Calculated properties

Q: What does GGA-PBE give for lead bromofluoride (P4/nmm, No. 129)?
A: The volume is 24.6 Å³ per atom.
As measured, PbBrF (P4/nmm) has a volume of 22.10 Å³/atom (diffraction).

Q: What does HSE06 hybrid DFT give for CsSbSe₂ (C2/c, No. 15)?
A: The computed least direct gap is 2.24 eV.